r2SCAN gives Sn$_{3}$AuPd$_{12}$ (space group P4/mmm) (+2% axial strain along [001] at fixed cross-section) a ⟨d$_{NN}$⟩ of 2.822 angstrom, a shortest center-to-vertex distance in the Pd coordination polyhedron of 2.803 angstrom and a longest Pd–X distance (X = first-shell neighbor) of 2.889 angstrom.
PBEsol predicts that AlHf$_{5}$C$_{2}$ (space group P-6m2) has a N(E) within ~0.2 eV of E$_{F}$ of 0.383 states/eV per atom.
PBEsol gives PbGe3C2 (space group P3m1) (-2.25% biaxial strain in the (11-20) plane, other dimensions held) a calculated bandgap energy of 0.00 eV.
When unstrained CuScO2 (3-layer polytype, R-3m) is measured, the optical gap is 3.88 eV (powder, UV-vis absorption spectra). PBEsol+U gives 2H-CuScO$_{2}$ (shear strain of +1.2% between the [1-100] and [11-20] directions) a calculated min. direct gap of 3.172 eV.